Simulation summary

crystal, space group, case, theory, result, lab value
Bi2S3, Pnma, -, "r2SCAN, of the electrons alone, at long wavelengths", birefringence 0.502; refractive index 3.370, -
Li6KI7, "Cmc2_1, #36", -, r2SCAN+rVV10, "least principal strain coefficient in a field along the polar axis -11.5 pC/N; largest coupling of a shear thickness vibration 11.4 %; largest transverse coefficient e31,f of a clamped film 0.28 C/m²; largest harvesting figure e31,f²/ε 1.6 GPa", -
Al2AgAsTe2, "I-4m2, #119", -, r2SCAN+rVV10, energy of formation -0.4 eV per atom, -
Bi4PbHg3Cs2, "P4mm, #99", -, r2SCAN+rVV10, volume 37 Å³ per atom, -
TaF5, C2/m, -, HSE06, static permittivity 4, -
SnLi3, "Fm-3m, #225", -, PBEsol, density 3.36 g/cm³; states at Fermi level 0.32 per eV per atom, -
Al2Pt2Y, "I4/mmm, #139", "wavelength: 633, thickness: 10", "PBE, for the best-conducting or the mean polarisation", energy of the lowest plasmon for the best-conducting or the mean polarisation 15.26 eV, -
LT-CoLiO2, -, -, r2SCAN+rVV10, volume 8 Å³ per atom, "CoLiO2 (R-3m): volume 8.04 Å³/atom (298 K, diffraction)"